DFT results

crystal  symmetry  theory  remark  magnetic moment per atom [μ_B/atom]  measured
K$_4$Zn$_3$In$_2$Sb$_3$ (potassium zinc indium antimonide)  P3m1, #156  r2SCAN+rVV10  -  0.00  -
intermetallic SrRh$_3$Pt$_2$  P6/mmm, #191  DFT (r2SCAN)  -  0.00  -
HfNi3B2  P6222  DFT (r2SCAN)  -  0.00  -
AgPaSe$_3$ (silver protactinium selenide)  R$\bar{3}$, #148  r2SCAN+D4  -  0.00  -
CuFeO$_3$ (copper iron oxide)  Imm2, #44  DFT (r2SCAN)  -  0.00  -
NiAl$_2$S$_4$ (nickel aluminum sulfide)  P$\bar{3}$m1, #164  DFT (r2SCAN)  the magnetic order is undecided  0.29  -
Y3Co8Sn4  P63mc  DFT (r2SCAN)  the magnetic order is undecided  0.00  saturation moment per atom 0.1693 μB (polycrystal, 2 K, isothermal magnetisation)
Ba$_2$TaRhSe$_6$ (barium tantalum rhodium selenide)  P$\bar{3}$m1, #164  r2SCAN+rVV10  -  0.00  -
Zr2Al  I4/mmm  DFT (r2SCAN)  -  0.00  -
Mo$_3$Si$_2$O$_{13}$  P1, #1  DFT (r2SCAN)  -  0.00  -
CePtP  P63/mmc  DFT (r2SCAN)  -  0.34  -
intermetallic NaTmMg$_2$Pb$_4$  I4/mmm, #139  DFT (r2SCAN)  4f moments left out  0.00  -